In2BSbAs2 [Imm2, no. 44] (ε_biax = -2.25% in the (001) plane) was studied in PBEsol, where its lattice constant a equals 3.959 Å, its lattice constant b equals 11.83 Å, its lattice constant c equals 6.059 Å, its density equals 5.992 g/cm³, its mean distance to the nearest neighbour equals 2.289 Å and its shortest distance from B to its first shell of neighbours equals 2.062 Å.
ordered Ge0.5Si0.5O2 [P1, no. 1] (ordered, space group P1, 50% unlike pairs) was studied in PBE, where its lattice constant a equals 5.083 Å, its lattice constant b equals 5.139 Å and its lattice constant c equals 17.00 Å.
Within PBE, InGa3N4 [Pm] (+1% uniaxial strain along [010]) is found to have a lattice constant a of 5.375 Å, a lattice constant b of 3.334 Å, a lattice constant c of 5.735 Å, a density of 6.141 g/cm³, a mean distance to the nearest neighbour of 1.988 Å and a shortest distance from Ga to its first shell of neighbours of 1.927 Å.
Cd2MgS2Se [P3m1, no. 156] (ε_biax = -0.8% in the (11-20) plane) was studied in PBEsol, where its lattice constant a equals 4.128 Å, its lattice constant c equals 10.05 Å, its density equals 4.357 g/cm³, its mean distance to the nearest neighbour equals 2.497 Å, its shortest distance from Cd to its first shell of neighbours equals 2.516 Å and its longest distance from Cd to its first shell of neighbours equals 2.623 Å.
In2ZnGeO6 [P-6m2, no. 187] was studied in LDA, where its lattice constant a equals 3.371 Å, its lattice constant c equals 11.81 Å, its density equals 6.626 g/cm³ and its mean distance to the nearest neighbour equals 1.947 Å.
LiHS (lithium hydrosulfide) [Ama2, no. 40] was studied in PBEsol, where its lattice constant a equals 6.105 Å, its lattice constant b equals 5.514 Å, its lattice constant c equals 5.424 Å, its density equals 1.456 g/cm³, its mean distance to the nearest neighbour equals 1.728 Å and its shortest distance from S to its first shell of neighbours equals 1.361 Å. In the lab, it shows a = 6.157, b = 5.618, c = 5.515 Å (diffraction, on the paper's own axes). In the lab, LiHS (P42/mmc) shows a density of 1.38 g/cm³.
V3ScAs5 [P-62m, no. 189] (6 GPa) was studied in PBEsol, where its lattice constant a equals 7.791 Å, its lattice constant c equals 3.610 Å, its density equals 5.010 g/cm³, its mean distance to the nearest neighbour equals 2.331 Å, its shortest distance from Sc to its first shell of neighbours equals 2.604 Å and its longest distance from Sc to its first shell of neighbours equals 2.604 Å.
Co7Rh3 [P3m1, no. 156] (ε_biax = -2% in the (0001) plane) was studied in PBEsol, where its lattice constant a equals 2.513 Å, its lattice constant c equals 20.49 Å, its density equals 10.69 g/cm³, its mean distance to the nearest neighbour equals 2.457 Å, its shortest distance from Rh to its first shell of neighbours equals 2.513 Å and its longest distance from Rh to its first shell of neighbours equals 2.715 Å.